We ran GGA-PBE on TlBr (thallium(I) bromide) (F$\bar{4}$3m, no. 216) (with the lattice vectors of TlCl) and found that its computed E$_{g}$ (direct) is 2.843 eV. In the lab, unstrained TlBr (Pm-3m) shows a smallest direct gap of 3.05 eV (optical).

When Ba$_{2}$PbSnO$_{6}$ (P4/mmm, no. 123) is calculated with GGA-PBEsol (remark: doubtful: it includes the strain energy of another functional's geometry), the E$_{f}$ is -2.0 eV atom⁻¹.